First-principles data

## Li3Al2GaO6 (lithium aluminum gallium oxide) (space group C2/m, #12)
PET-OMat-S (machine-learned potential) results
V/N: 8.6 A^3/atom

## Ti2N (space group R-3m)
PET-OMAD-S (machine-learned potential) results
remark: without LO-TO splitting
ω_max(Γ): 617 cm⁻¹

## Ge3Si2 (space group R3m), -1.5% biaxial strain in the (100) plane
HSE06 results
calculated Eg (direct): 1.202 eV

## α-magnesium sulphate, -1.5% equibiaxial strain in (001), other strain components zero
PBEsol results
CBM effective mass: 0.50 m_e

## AsTe (space group Fm-3m, #225), +1% isotropic strain within the (111) plane
PET-OMat-S (machine-learned potential) results
total energy per atom referenced to zero strain: 0.585 meV atom⁻¹
average in-plane normal stress (+ tensile, − compressive): 0.393 GPa

## Mg2GeSiN4 (space group Pc, #7), uniaxial strain ∥ [100]: +3.6%
PBEsol results
remark: doubtful
total energy per atom referenced to zero strain: 11.63 meV atom⁻¹

## MnFe intermetallic (space group Pm-3m, #221), uniaxially strained by +3% along [111], zero transverse strain
LDA results
magnetization M: 1.51 μ_B/atom

## MgAuBi intermetallic (space group P4/nmm, #129)
PBE+D4 results
density of states within about 0.2 eV of the Fermi energy: 0.299 states/eV per atom

## Pd (space group Fm-3m), -2% biaxial strain in the (001) plane
PET-OMAD-S (machine-learned potential) results
V/N: 14.5 A^3/atom
experiment: unstrained Pd (Fm-3m): volume = 14.75 Å³/atom (diffraction)

## fergusonite lutetium orthotantalate (space group C2/c, #15)
HSE06@PBE results
calculated band gap Eg: 5.96 eV

## boron nitride (BN) (space group P6_3/mmc, #194), -0.5% isotropic strain within the (0001) plane
GLLB-SC results
CBM effective mass: 0.72 m_e

## WNbO4 (space group Cmmm), +4.5% biaxial strain in the (001) plane
PET-MAD-S 1.6 (machine-learned potential) results
total energy per atom referenced to zero strain: 77.68 meV atom⁻¹
average in-plane normal stress (+ tensile, − compressive): 23.28 GPa

## Sr2HfTiO6 (strontium hafnium titanium oxide) (space group I4/m, #87), -1% isotropic strain within the (001) plane
PBEsol results
remark: doubtful
CBM effective mass: 0.79 m_e

## Cu2O (space group Pn-3m), +2.25% shear strain between [001] and [110]
revPBE results
calculated band gap Eg: 0.36 eV
experiment: unstrained Cu2O (cuprite, Pn-3m): band gap = 2.1 eV

## Ga5PSb4 (space group P4/mmm)
PET-OMAD-S (machine-learned potential) results
remark: doubtful: it relaxed to a cell whose proportions differ from the given one's by over 8%
ΔHf: 0.15 eV atom⁻¹

## CoMnP (cobalt manganese phosphide) (space group P-62m, #189), uniaxial strain ∥ [1-100]: -0.75%
PBEsol results
V/N: 10.8 A^3/atom
experiment: unstrained CoMnP (Pnma): volume = 11.64 Å³/atom (diffraction)

## ordered Ge0.5Si0.5O2 (space group P2_1, #4)
rigid-ion Morse (force field) results
V/N: 17.6 A^3/atom

## ordered GaP0.5Sb0.5 (space group R3m, #160)
PBE results
V/N: 25.3 A^3/atom

## Hf4CN3 (space group C2/m), -1.5% biaxial strain in the (001) plane
PBE results
remark: doubtful
total energy per atom referenced to zero strain: 9.521 meV atom⁻¹

## Ga2PAs (space group P3m1)
PBE results
elastic stiffness constant C33: 154.7 GPa
elastic stiffness constant C44: 36.68 GPa
νH: 0.231
empirical-model Hv: 6.770 GPa
longitudinal sound velocity vl (polycrystalline): 5.287 km s⁻¹
shear sound speed (polycrystalline): 3.129 km s⁻¹

## Ga5As4Sb (space group Cm)
PET-OMat-S (machine-learned potential) results
remark: without LO-TO splitting
ω_max(Γ): 249 cm⁻¹

## calcium carbodiimide (CaCN2) (space group R-3m, #166), uniaxial strain ∥ [11-20]: +2.4%
PBE results
unit cell dimension c: 14.81 Å
density: 2.209 g/cm^3
⟨dNN⟩: 1.547 Å
shortest C–neighbor distance in the first coordination shell: 1.237 Å
longest C–neighbour distance in the first coordination sphere: 1.237 Å
average transverse strain: -0.555 %
experiment: unstrained CaCN2 (F5_1 type, R-3m): a = 3.68, c = 14.88 Å; unstrained CaCN2 (hexagonal, R-3m): density = 2.29 g/cm³ (298 K)

## rock-salt HfN (space group Fm-3m)
PBE results
density of states within about 0.2 eV of the Fermi energy: 0.305 states/eV per atom
Fermi velocity averaged over the Fermi surface: 10.83 10⁵ m/s
Hill shear modulus: 162.8 GPa
isotropic Young's modulus in the Voigt–Reuss–Hill (VRH) scheme: 406.8 GPa
elastic stiffness constant C11: 584.8 GPa
elastic stiffness constant C12: 113.0 GPa
experiment: shear modulus = 202 GPa (cubic), Young's modulus = 411 GPa (rock salt), C11 = 679 GPa (295 K, neutron scattering), C12 = 119 GPa (295 K, neutron scattering)

## FeZnPBr (space group R3m, #160)
rev-vdW-DF2 results
remark: not the ground state
V/N: 17.5 A^3/atom